Simulation summary

[optB88-vdW] orthorhombic tantalum monoarsenide (space group Immm): N(E) within ~0.2 eV of EF = 0.519 states/eV per atom, Fermi velocity averaged over the Fermi surface = 4.840 10⁵ m/s
[r²SCAN] tetragonal KGaSe2 (space group I4/mcm), lattice parameters set to KGaPo2 values: calculated bandgap energy = 1.8 eV
[MACE-MPA-0 (machine-learned potential)] hexagonal Ti2InP (space group P63/mmc): min. optical phonon freq. at Γ (imag. as negative) = 65.12 cm-1
[PBEsol] L21 MnFe2Si, +1.5% [001] uniaxial strain, lateral dimensions fixed: mean distance to the closest neighbouring atom = 2.402 angstrom, shortest Si nearest-neighbour distance = 2.402 angstrom, longest Si bond length in the first coordination shell = 2.402 angstrom
[r²SCAN] monoclinic AuGeAs2 (space group C2/m), under an applied pressure of 5 GPa: min. optical phonon freq. at Γ (imag. as negative) = 64.23 cm-1
[r2SCAN+D3(BJ)] trigonal TiSnTe4 (space group P3m1) (remark: without LO-TO splitting): highest-frequency Γ mode without LO–TO splitting = 237 cm-1
[LDA] fluorite-type PtAl2 (space group Fm-3m), -1.2% uniaxial strain along [001]: N(E) within ~0.2 eV of EF = 0.390 states/eV per atom, Fermi velocity averaged over the Fermi surface = 9.957 10⁵ m/s, strain energy = 0.765 meV/atom, uniaxial stress (tension positive) = -1.213 GPa
[HISS] monoclinic Cu2GeS3 (space group Cc), +1.6% uniaxial strain along [001], other dimensions held: calculated minimum direct band gap = 1.916 eV, strain energy = 1.999 meV/atom, uniaxial stress (tension positive) = 2.171 GPa [lab value: unstrained Cu2GeS3 (Cc): band gap = 1.59 eV (exciton photoluminescence)]
[HISS+SOC] orthorhombic Pt5Au (space group Cmmm): calculated bandgap energy = 0.0 eV
[PBEsol] chalcopyrite zinc silicon nitride: min. optical phonon freq. at Γ (imag. as negative) = 179.0 cm-1, mean high-frequency relative permittivity = 5.226, lattice thermal conductivity (κxx + κyy + κzz)/3 at 300 K = 53.86 W/(m·K), κph(300 K) perpendicular to the c axis = 52.87 W/(m·K), κL,c(300 K) = 55.84 W/(m·K), orientation-averaged phonon thermal conductivity at 300 K for isotopically pure material = 56.65 W/(m·K)
[r²SCAN] Hg2Zn3S5 (space group R3m), -1% uniaxial strain along [11-20] (remark: without LO-TO splitting): highest-frequency Γ mode without LO–TO splitting = 339 cm-1
[r²SCAN] cubic NbCo2Pt (space group Fm-3m): cell volume per atom = 14 A^3/atom
[PBEsol] W2Ti2Si3Ge (space group Pm) (remark: without LO-TO splitting): highest-frequency Γ mode without LO–TO splitting = 419 cm-1
[optB86b-vdW] rhombohedral Ga4PSb3 (space group R3m) (remark: doubtful: it includes the strain energy of another functional's geometry): formation energy per atom = -0.1 eV atom⁻¹
[PBEsol] MnFe2Rh (space group I4/mmm) (remark: doubtful): total magnetic moment per atom = 0.5 μB/atom
[PBEsol] triclinic Mg2Zn4Se3S2Te (space group P1): longitudinal acoustic velocity (polycrystalline average) = 4.498 km/s, isotropic aggregate VS = 2.254 km/s, Debye temperature from elastic wave velocities = 263.5 K